Computed values

DFT-PBE predicts that orthorhombic FePdB2 (space group Amm2, #38) has a unit cell dimension a of 3.058 Å, a lattice parameter b of 3.087 Å, a unit-cell parameter c of 7.928 Å, a mass per unit volume of 8.159 g/cm3, an average nearest-neighbor distance of 1.997 Å and a shortest Fe nearest-neighbour distance of 2.143 Å.
DFT-PBE predicts that InAlBi2 (space group R-3m) (-3% uniaxial strain along [0001]) has a unit cell dimension a of 4.323 Å, a unit-cell parameter c of 21.63 Å, a mass per unit volume of 7.965 g/cm3, an average nearest-neighbor distance of 3.020 Å, a shortest Al nearest-neighbour distance of 2.957 Å and a longest Al–X distance (X = first-shell neighbor) of 2.957 Å.
PBE+D3(BJ) gives trigonal NbSbBr (space group P3m1, #156) ((0001) in-plane biaxial strain of +0.5%) a unit cell dimension a of 3.260 Å, a unit-cell parameter c of 7.563 Å, a mass per unit volume of 7.029 g/cm3, an average nearest-neighbor distance of 2.742 Å, a shortest Sb nearest-neighbour distance of 2.965 Å and a longest Sb–X distance (X = first-shell neighbor) of 3.260 Å.
DFT-r2SCAN gives Pu2C3-type dilanthanum tricarbide a unit cell dimension a of 8.828 Å, a mass per unit volume of 6.059 g/cm3 and an average nearest-neighbor distance of 1.875 Å. In experiments on La2C3 (I-43d), a = 8.818 Å (Pu2C3 type) and the density is 6.079 g/cm³ (X-ray density).
DFT-PBEsol predicts that tetragonal ScInN2 (space group I4_1/amd, #141) (P = 15 GPa) has a unit cell dimension a of 4.475 Å, a unit-cell parameter c of 8.892 Å, a mass per unit volume of 7.003 g/cm3, an average nearest-neighbor distance of 2.181 Å, a shortest N nearest-neighbour distance of 2.162 Å and a longest N–X distance (X = first-shell neighbor) of 2.284 Å.
DFT-r2SCAN gives cubic perovskite CsCaBr3 (space group Pm-3m) a unit cell dimension a of 5.714 Å, a mass per unit volume of 3.672 g/cm3 and an average nearest-neighbor distance of 3.094 Å. Experiment gives it a = 5.69 Å. Experiment gives CsCaBr3 (Pm-3m) a density of 3.72 g/cm³ (Eu2+-doped).
DFT-PBEsol predicts that monoclinic Cs2HgCl4 (caesium tetrachloromercurate) (space group P2_1, #4) ((010) in-plane biaxial strain of -0.8%) has a unit cell dimension a of 7.369 Å, a lattice parameter b of 7.404 Å, a unit-cell parameter c of 9.641 Å, a mass per unit volume of 4.077 g/cm3, an average nearest-neighbor distance of 2.750 Å and a shortest Cs nearest-neighbour distance of 3.397 Å.
DFT-PBEsol gives monoclinic NbAs2 (niobium diarsenide) (space group C2/m, #12) (initial symmetry C2/m) a unit cell dimension a of 9.335 Å, a lattice parameter b of 3.361 Å, a unit-cell parameter c of 7.769 Å, a mass per unit volume of 7.592 g/cm3, an average nearest-neighbor distance of 2.597 Å and a β angle of the conventional unit cell of 119.4 degrees. As measured, NbAs2 (C2/m) has a = 9.356, b = 3.383, c = 7.797 Å (powder X-ray diffraction, on the paper's own axes) and a density of 7.41 g/cm³ (monoclinic).
DFT-PBEsol predicts that rhombohedral Li4TaBiNb2O12 (space group R3, #146) (uniaxial strain ε = -1.5% along [0001]) has a unit cell dimension a of 5.198 Å, a unit-cell parameter c of 27.38 Å, a mass per unit volume of 6.184 g/cm3, an average nearest-neighbor distance of 1.950 Å, a shortest Li nearest-neighbour distance of 1.956 Å and a longest Li–X distance (X = first-shell neighbor) of 2.251 Å.
DFT-PBEsol predicts that trigonal V3Ta3C4 (space group P-3m1, #164) (P = 5 GPa) has a unit cell dimension a of 3.011 Å, a unit-cell parameter c of 14.65 Å, a mass per unit volume of 10.73 g/cm3, an average nearest-neighbor distance of 2.075 Å and an average distance from the V site to its first coordination shell of 2.047 Å.
DFT-PBE predicts that trigonal Mg2CdZnO4 (space group P3m1, #156) has a unit cell dimension a of 3.368 Å, a unit-cell parameter c of 10.90 Å, a mass per unit volume of 4.506 g/cm3, an average nearest-neighbor distance of 2.015 Å, a shortest Cd nearest-neighbour distance of 2.171 Å and a longest Cd–X distance (X = first-shell neighbor) of 2.256 Å.
DFT-PBEsol predicts that rhombohedral Ta5CN4 (space group R-3m, #166) (P = 3 GPa) has a unit cell dimension a of 3.103 Å, a unit-cell parameter c of 37.88 Å, a mass per unit volume of 15.34 g/cm3 and an average nearest-neighbor distance of 2.177 Å.
PBE+D3(BJ) predicts that rhombohedral BiSb3Te6 (space group R3m, #160) ((0001) in-plane biaxial strain of +0.5%) has a unit cell dimension a of 4.323 Å, a unit-cell parameter c of 59.56 Å, a mass per unit volume of 6.926 g/cm3, an average nearest-neighbor distance of 3.054 Å, a shortest Bi nearest-neighbour distance of 3.064 Å and a longest Bi–X distance (X = first-shell neighbor) of 3.234 Å.
PBE+U predicts that orthorhombic Eu2SmCo3In (space group Cmcm, #63) has a unit cell dimension a of 4.304 Å, a lattice parameter b of 11.08 Å and a unit-cell parameter c of 13.44 Å.
DFT-PBE gives monoclinic HfSnO4 (space group P2/c, #13) ((010) in-plane biaxial strain of -2.4%) a unit cell dimension a of 5.546 Å, a lattice parameter b of 5.843 Å, a unit-cell parameter c of 5.880 Å, a mass per unit volume of 7.169 g/cm3, an average nearest-neighbor distance of 2.060 Å and a shortest Hf nearest-neighbour distance of 2.049 Å.
DFT-PBE predicts that Mg2VIr5C2 (space group P4/mbm) has a unit cell dimension a of 9.477 Å and a unit-cell parameter c of 2.927 Å.